DFT results

With SevenNet-l3i5 (machine-learned potential), we obtain for tetragonal NbRh2Hg intermetallic in I4/mmm, no. 139 (under biaxial strain of -1% in the (001) plane) a strain-induced change in total energy of 0.529 meV per atom and an average in-plane stress (tensile positive) of -0.569 GPa.

With evGW0@r²SCAN, we obtain for orthorhombic FeRu3Ga12 intermetallic in Amm2, no. 38 (under biaxial strain of +2.4% in the (001) plane) a computed lowest direct band-gap energy E_dir of 0.407 eV.

With r²SCAN, we obtain for MgAgSb in F-43m a lattice parameter a of 6.505 angstrom, a density of 6.126 g/cc, an average nearest-neighbor distance of 2.817 angstrom and a mean bond length at the Ag site for 8-fold coordination of 2.817 angstrom.

Calculations on Mo3IrCuAl3 in P3m1 with r²SCAN+rVV10 yield an atomic volume of 15.5 Å^3/atom.

Calculations on cubic TiMo2Ru intermetallic in F-43m, no. 216 (under 9 GPa) with N12 yield a wavenumber of the lowest-lying optical phonon at the Brillouin zone centre (negative if imaginary) of 185.9 cm-1.

With GGA-PBEsol, we obtain for tetragonal AgCu2SbTe4 in I-42m, no. 121 (under biaxial strain of -0.75% in the (110) plane) (remark: without LO-TO splitting) a highest-frequency Γ mode without LO–TO splitting of 189 cm-1.

Calculations on orthorhombic Ti3Fe intermetallic in Immm, no. 71 with HSE (remark: without LO-TO splitting) yield a highest-frequency Γ mode without LO–TO splitting of 305 cm-1.

Calculations on orthorhombic BeSeTe4Zn4 in Imm2, no. 44 with MACE-MPA-0 (machine-learned potential) (remark: without LO-TO splitting) yield a highest-frequency Γ mode without LO–TO splitting of 455 cm-1.

With MACE-MPA-0 (machine-learned potential), we obtain for orthorhombic rubidium gold chloride Rb4AuCl3 in Cmmm, no. 65 an atomic volume of 38.6 Å^3/atom.

Calculations on fcc Ti with r²SCAN yield an atomic volume of 17.3 Å^3/atom. Experimentally, Ti (P63/mmc) has a volume of 17.66 Å³/atom (diffraction).

With HISS, we obtain for Ca4Fe in Pm-3m (on the lattice of Ca4Pt) (remark: doubtful: the run may have ended in a false, metastable or unconverged electronic or spin state) a wavenumber of the lowest-lying optical phonon at the Brillouin zone centre (negative if imaginary) of 25.64 cm-1.

With r²SCAN, we obtain for orthorhombic barium phosphide Ba5P4 in Cmce, no. 64 (under biaxial strain of -1.5% in the (001) plane) a lattice parameter a of 16.38 angstrom, a b-axis lattice constant of 8.270 angstrom, a c of 8.558 angstrom, a density of 4.645 g/cc, an average nearest-neighbor distance of 2.999 angstrom and a shortest center-to-vertex distance in the Ba coordination polyhedron of 3.194 angstrom. In the lab, Ba5P4 (Cmce) shows a = 16.521, b = 8.342, c = 8.422 Å (on the paper's own axes).